First-principles data

C2GaNaO6 (R-3)
functional: the RPA on the volume (on PBEsol's orbitals)
volume by the RPA: 10.11 Å³ per atom

PaPt2Sn2 (P2_1/m), nonmagnetic calculation
functional: r2SCAN
volume: 22 Å³ per atom

BaPd2As2 (I4/mmm)
functional: r2SCAN
density: 7.82 g/cm³
cohesive energy: 4.05 eV/atom
states at Fermi level: 0.39 per eV per atom

Mo3RbS3 (P6_3/m)
functional: HSE06
calculated band gap: 0.0 eV

B2Fe2Y (Fddd)
functional: PBE
largest atomic moment: 0.12 μB
magnetisation: 0.04 T
size of the spin polarisation at Fermi level: 33 %
lead of parallel spins over the best other order: 0.0 meV per magnetic atom

BaCoGeO4 (Cc)
functional: r2SCAN+U
energy of formation: -2.2 eV per atom

WC-type osmium monoboride
functional: r2SCAN
density: 16.18 g/cm³
cohesive energy: 7.42 eV/atom
states at Fermi level: 0.24 per eV per atom

silica (Ima2)
functional: r2SCAN
volume: 18 Å³ per atom
measured: SiO2 (P3221): volume 12.56 Å³/atom (298 K, diffraction)

ZrPtPb (F-43m), pH: 7
functional: a Pourbaix diagram (r2SCAN, with tabulated energies of ions and oxides)
driving force to decompose in water at pH 7 and 1.23 V: 3.83 eV per atom
share of its atoms other than O and H that dissolve or leave as gas at pH 7 and 1.23 V: 0.0 %
volume of the solids with oxygen that it turns into at pH 7 and 1.23 V, over its own: 1.6

IIrLa (P4/nmm)
functional: r2SCAN
net moment: 0.0 μB per atom

As2Ba3Mn2Te2 (I4/mmm)
functional: r2SCAN
net moment: 0.0 μB per atom

URu3Si2 (P6/mmm)
functional: r2SCAN
energy of formation: -0.6 eV per atom

BiN4PbTh4 (P4/mmm)
functional: PBEsol
energy of formation: -1.5 eV per atom

Al2BH12Li3 (C2)
functional: r2SCAN
calculated band gap: 5.4 eV

Fe2OCl2 (I4/mmm)
functional: r2SCAN+U
largest atomic moment: 3.33 μB
magnetisation: 0.00 T
lead of parallel spins over the best other order: -57 meV per magnetic atom

Mn2Si2Th (I4/mmm)
functional: r2SCAN+rVV10
density: 7.57 g/cm³
energy above competing phases: -106 meV/atom
cohesive energy: 5.23 eV/atom
states at Fermi level: 0.37 per eV per atom

MnFeSb2 (P-3m1)
functional: r2SCAN
volume: 20 Å³ per atom

AuNa2P (Cmcm)
functional: HSE06
calculated least direct gap: 0.81 eV

L12 scandium trialuminide
functional: PBE
bulk modulus: 87 GPa
measured: bulk modulus 91.5 GPa (L12 ordered cubic, 298 K)

Ag4Mg2Ni3O8 (P2/m)
functional: r2SCAN
remark: the magnetic order is undecided
net moment: 0.1 μB per atom

BrCrLi2Se2 (R-3m)
functional: r2SCAN+rVV10
remark: the magnetic order is undecided
largest atomic moment: 2.94 μB
magnetisation: 0.31 T
lead of parallel spins over the best other order: 0.0 meV per magnetic atom

UO3 (Pm-3m)
functional: HSE06
calculated least direct gap: 3.65 eV
density: 6.85 g/cm³
measured: density 6.7 g/cm³ (δ, cubic); UO3 (P21): band gap 2.17 eV (experimental value quoted from Idriss)

MoSTe (P2_1/m), species: Te, start: crystal
functional: r2SCAN+D4
mass that the first step gives off as Te: 16.6 %

Cs2F6LaNa (Fm-3m)
functional: PBE
bulk modulus: 28 GPa

CrO6P2 (C2/m)
functional: r2SCAN+U
energy of formation: -2.3 eV per atom

B4CrNi3 (Pm)
functional: r2SCAN
net moment: 0.1 μB per atom

AlBaBiS4 (P2_1/c), compare: mixture
functional: RPBE
volume in RPBE: 31.44 Å³ per atom
formation energy in RPBE: -1.135 eV per atom

BaCuFTe (P4/nmm)
functional: HSE06
calculated band gap: 1.9 eV
measured: band gap 2.3 eV (P4/nmm, 298 K, bulk)

Be2PN3 (Cmc21)
functional: r2SCAN
volume: 8 Å³ per atom

calcium superoxide (P4_2/n)
functional: r2SCAN
calculated least direct gap: 1.32 eV

cotunnite-type strontium hydride (Pnma)
functional: r2SCAN
net moment: 0.0 μB per atom

Ca4Pd3Ge (Pmn21)
functional: r2SCAN
volume: 24 Å³ per atom